At the DFT (PBEsol) level, tetragonal ordered GaAs0.8Sb0.2 (No. 119) (remark: doubtful: the gap is so narrow that the bands may be crossed or inverted) shows a calculated direct gap Eg,dir of 0.111 eV.

According to DFT (r2SCAN), a neutral Cu vacancy in hexagonal KCuTe (No. 194) (24-atom cell) (remark: doubtful) has a net spin magnetization integrated over the cell of 0.173 μ_B and a maximum local spin moment of 0.020 μ_B.

According to BEEF-vdW, neutral antisite Zn on the Au sublattice (5-fold site) in triclinic Ca3Au4Zn7 (No. 2) (28-atom cell, from the pure elements) (remark: doubtful: it includes the strain energy of another functional's geometry) has a defect formation energy of 0.76 eV.

According to DFT (PBEsol), a neutral Au vacancy (next to 3 In and 6 Sc) in hexagonal ScAuIn (No. 189) (27-atom cell, from the pure elements) has a defect formation energy of 2.31 eV.

At the DFT (r2SCAN) level, Pd replacing Ca (10-fold site) in orthorhombic Ca3SiO (No. 74) (1 in 18) shows an a of 6.606 Å, a b lattice parameter of 9.446 Å, a cell length c of 6.662 Å, an average of the 2 shortest interatomic distances from the doping site of 2.480 Å and a volume change per atom of 0.219 %.

At the hybrid DFT (HSE06) level, Sb replacing Se in rhombohedral CdAl4P4Se (No. 160) (1 in 4) (remark: doubtful: a missing or small moment may come from starting with too little spin, or none) shows a calculated maximum bandgap in the neighbourhood of the Fermi energy of 0.979 eV, a net spin magnetization integrated over the cell of 0.000 μ_B and a maximum local spin moment of 0.000 μ_B.

According to r2SCAN+rVV10, neutral antisite W on the Mo sublattice in rhombohedral ordered W0.5Mo0.5Se2 (No. 160) (24-atom cell) has a calculated maximum bandgap in the neighbourhood of the Fermi energy of 1.069 eV and a calculated HOMO-LUMO energy gap ΔEHL of 1.069 eV. In experiments on W0.5Mo0.5Se2 (monolayer, P63/mmc), the optical gap is 1.57 eV (monolayer, 300 K, photoluminescence).

According to DFT (PBEsol), Ta replacing Al (13-fold site) in triclinic Fe3Al2Si3 (No. 2) (1 in 8) (remark: doubtful: the cell isn't fully relaxed) has an energy of substitution of 1.48 eV.

According to hybrid DFT (HSE06), rhombohedral Sc2Ag2C(10-11) surface (No. 166) (11.2 Å film) has a density of states within about 0.2 eV of the Fermi energy of 0.367 states/eV per atom.

At the AM05 level, Hg substituting for Zn in CdZnGeO4 (Imma) (1 in 4) shows a calculated maximum bandgap in the neighbourhood of the Fermi energy of 0.292 eV and a calculated HOMO-LUMO energy gap ΔEHL of 0.292 eV.

At the HISS level, neutral antisite Cu on the Zn sublattice in hexagonal Hf3Cu2Zn3 (No. 189) (24-atom cell) shows a density of states within about 0.4 eV of the Fermi energy of 0.549 states/eV per atom.

According to hybrid DFT (HSE06), cubic ErAuCu4 (No. 216) (remark: doubtful: the cells may be in different spin or electronic states, so their differences needn't come from the stated change) has a density of states within about 0.4 eV of the Fermi energy of 0.980 states/eV per atom, a degree of spin polarisation around EF of -59.11 % and a maximum local spin moment of 2.937 μ_B.

At the PBEsol+D3(BJ) level, RbSnCl2I (P21/m) shows a calculated Eg of 2.03 eV.

At the DFT (PBEsol) level, neutral antisite Ga on the Al sublattice (10-fold site) in tetragonal Ca2Ga2Al5 (No. 123) (36-atom cell, from the pure elements) shows a defect formation energy of -0.12 eV.

According to DFT (r2SCAN), tetragonal yttrium fluoroselenide (YSeF) (No. 129) has a V/N of 17.7 Å³/atom. In the lab, YSeF (Pnma) shows a volume of 21.28 Å³/atom (diffraction).

At the DFT (LDA) level, tetragonal YbRu2Ge2(100) surface (No. 139) (4.2 Å film) (remark: doubtful: it includes the strain energy of another functional's geometry) shows a surface formation energy of 1.95 J/m².

At the PET-OMat-S (machine-learned potential) level, tetragonal Nb8Ni(110) surface (No. 139) (13.5 Å film) shows a surface formation energy of 2.25 J/m².

According to SevenNet-l3i5 (machine-learned potential), trigonal RuIr2Co2 (No. 164) has a bulk modulus B0 of 264 GPa.

According to DFT (PBEsol), tetragonal FeCoSn4(100) surface (No. 97) (9.5 Å film) has a net magnetic moment μ of 0.30 μB/atom.

According to DFT (PBEsol), rhombohedral Pt2AuCu(11-20) surface (No. 166) (12.4 Å film) (remark: doubtful) has a density of states within about 0.2 eV of the Fermi energy of 0.748 states/eV per atom.

According to DFT (PBEsol), P replacing C (site 3 of 3) in rhombohedral Hf4NbC5 (No. 166) (1 in 20) has an energy of substitution of 0.81 eV.

According to hybrid DFT (HSE06), In replacing Ge (site 2 of 7) in monoclinic Y4Ge7 (No. 4) (1 in 28) has an energy of substitution of 0.63 eV.

At the PBEsol+SOC level, Fe replacing Cu in monoclinic GeCu2O4 (No. 15) (1 in 8) (remark: doubtful: the moment doesn't fit the electron count, so bands are partly filled on this k-mesh) shows a net spin magnetization integrated over the cell of 3.816 μ_B, a maximum local spin moment of 3.806 μ_B and a largest orbital moment magnitude on any atom of 0.059 μ_B.

According to HSE06+D3(BJ), rhombohedral tantalum disulfide (TaS2) (No. 166) has a density of states within about 0.4 eV of the Fermi energy of 0.342 states/eV per atom.